Simulation summary

Within DFT (PBE), Cl1 F1 K2 [No. 28] is found to have an E_form of -2.27 eV per atom.

LuAlO3 [R32] was studied in WC, where its calculated band gap equals 4.06 eV.

Within optB88-vdW, a (0001) slab of Co2 Fe1 [No. 164] (18.5 Å thick film) is found to have a work function Φ of 5.22 eV.

Experimentally, bulk TiGe2 (Fddd) has a band gap of 0 eV (metallic, no gap). A (100) slab of TiSi2-type TiGe2 (6.2 Å thick film) was studied in r2SCAN meta-GGA, where its calculated band gap equals 0.00 eV.

N at the O position in quartz (SiO2) [No. 154] (substituted fraction x = 1/18) was studied in MACE-MPA-0+D3(BJ) (machine-learned potential), where its substitution energy equals 5.20 eV.

Within PET-MAD-S 1.6 (machine-learned potential), a neutral Te monovacancy (site 1 of 4) in Mo1 Te4 Zr1 [No. 11] (24-atom supercell, referenced to the pure elements) (remark: doubtful: it includes the strain energy of another functional's geometry) is found to have a ΔE_f of 3.38 eV.

A (010) slab of ordered LiTa0.5Nb0.5N2 [No. 12] (7.6 Å thick film) was studied in DFT-LDA, where its surface energy equals 2.42 J/m².

Within DFT (PBE), Sn at the Si position (10-fold site) in Co1 Ni1 Si4 [No. 166] (25% Sn-doped) is found to have a density of electronic states g(E) within roughly 0.4 eV on either side of the Fermi level of 0.267 states/eV per atom.

Ag6 As1 P1 S6 [No. 146] was studied in HSE06@PBE, where its calculated band gap equals 1.81 eV.

A (110) slab of B2 BeNi (3.7 Å thick film) was studied in SevenNet-0 (machine-learned potential), where its surface energy equals 2.24 J/m².

Within DFT (PBE), MnPtS4 [P2/m] is found to have a total magnetic moment per atom of 0.48 μB/atom.

Within rev-vdW-DF2, Pt3 S2 Se4 [No. 12] is found to have an E_form of -0.40 eV per atom.

A (010) slab of Al3 Ir1 [No. 12] (5.8 Å thick film) was studied in DFT (PBEsol), where its ⟨d_NN⟩ equals 2.525 Å, its film thickness t from the outermost nuclear positions equals 4.494 Å and its separation of the closest pair of atoms equals 2.515 Å.

PdS2 [Pbca] was studied in DFT (PBE), where its density of electronic states g(E) within roughly 0.4 eV on either side of the Fermi level equals 0.203 states/eV per atom.

In the lab, Sn (phase not stated) shows a work function of 4.4 eV (value at 0 K). Within DFT (PBEsol), a (111) slab of fcc Sn (8.4 Å thick film) is found to have a work function Φ of 3.71 eV.

Within HSE06@PBE, a (110) thin film of As1 In1 (approximately 9 Å thick, with N on the outermost As sites) (remark: doubtful: the gap is so narrow that the bands may be crossed or inverted) is found to have a calculated band gap of 0.02 eV.

Bi at the Se position (next to 2 Ti and 1 Zr) in ordered Zr0.5Ti0.5Se2 [No. 10] (12.5% Bi doping, -1.5% biaxial strain in the (100) plane) was studied in PBE+D3(BJ), where its density of electronic states g(E) within roughly 0.4 eV on either side of the Fermi level equals 0.456 states/eV per atom.

Within PBE+D3(BJ), a sheet of TlGaSeTe [P3m1] (2 layers) is found to have a ⟨d_NN⟩ of 2.670 Å, a vertical distance between the top and bottom atoms of 13.74 Å and an average interlayer spacing of 8.447 Å.

As1 Ga6 P2 Sb3 [No. 157] was studied in DFT-LDA, where its density of electronic states g(E) within roughly 0.4 eV on either side of the Fermi level equals 0.079 states/eV per atom.

Pb3Se2Te [P21/m] was studied in DFT (PBEsol), where its E_form equals -0.48 eV per atom.

Experiment gives FeCoNi (alloy, Fm-3m) a shear modulus of 65 GPa (isotropic average from single-crystal sound velocities) and a Young's modulus of 174 GPa (isotropic average from single-crystal sound velocities). FeCoNi [Imm2] was studied in SevenNet-0 (machine-learned potential), where its VRH shear modulus G equals 43.94 GPa and its polycrystalline Young's modulus (Hill) equals 117.8 GPa.

A neutral Si monovacancy in Nb1 Si2 [No. 153] (27-atom supercell, Nb-rich conditions) was studied in r2SCAN meta-GGA, where its ΔE_f equals 1.74 eV.

Within DFT (PBEsol), the (10-10) surface of WCu5 [P6322] (3.9 Å film) is found to have a work function Φ of 4.21 eV.

Within HSE06 hybrid DFT, ordered Sn0.125Ge0.875 [No. 8] is found to have a calculated HOMO-LUMO energy gap ΔE_HL of 0.096 eV.